## InAl2Ga3N6 (P1, #1)
GGA-PBEsol results
mean electronic relative permittivity: 5.700
long-wavelength refractive index (mean over directions): 2.388

## La2Ga2O2Se3S (Pmc21, #26)
r²SCAN results
highest zone-centre vibration of the computed cell: 676.3 cm⁻¹
energy of mixing from LaGaOS2 and LaGaOSe2 in the Pbcm structure: 6.281 meV/atom

## Ta5NbN6 (Imm2)
vdW-DF3-opt2 results
density of states within about 0.4 eV of the Fermi level: 0.130 states/eV per atom

## MgLu2HfO6 (R-3, #148)
GGA-PBEsol results
elastic constant C33: 126.2 GPa
elastic constant C44: 46.33 GPa
Poisson's ratio (Hill average): 0.247
longitudinal speed of sound in a polycrystal: 4.925 km/s
transverse speed of sound in a polycrystal: 2.856 km/s
elastic Debye temperature: 407.8 K

## ordered Al0.5Ga0.5N (R3m, #160)
HSE results
calculated band gap: 3.88 eV

## Pt5Li (P4/mmm, #123)
HSE results
remark: without LO-TO splitting
highest zone-center phonon: 435 cm-1

## SnCd4S2Te3 (R3m, #160)
MACE-MPA-0 (machine-learned potential) results
formation energy: -0.41 eV/atom

## PdRhIn2 (P4/mmm, #123)
GGA-PBEsol results
elastic Debye temperature: 245.9 K

## hexagonal gallium(III) sulfide, +2% biaxial strain in the (0001) plane
r²SCAN results
lattice constant a: 6.607 Å
lattice constant c: 18.02 Å
density: 3.447 g/cm³
longest distance from Ga to its first shell of neighbours: 2.351 Å
strain normal to the (0001) plane: -0.695 %
experimental value: unstrained Ga2S3 (Cc): density = 3.75 g/cm³; unstrained Ga2S3 (P61): a = 6.385, c = 18.04 Å (diffraction structure determination)

## ordered Ba0.5Sr0.5S0.25Se0.75 (Pmmm, #47)
PET-MAD-S 1.6 (machine-learned potential) results
transverse speed of sound in a polycrystal: 2.471 km/s
elastic Debye temperature: 254.3 K

## MoNb (Fd-3m, #227), on the lattice of TaNb
LAK results
remark: doubtful
mean Fermi velocity: 5.614 10⁵ m/s

## ordered Cd0.2Hg0.8Te (I-4m2, #119)
r²SCAN results
volume: 35.5 Å³/atom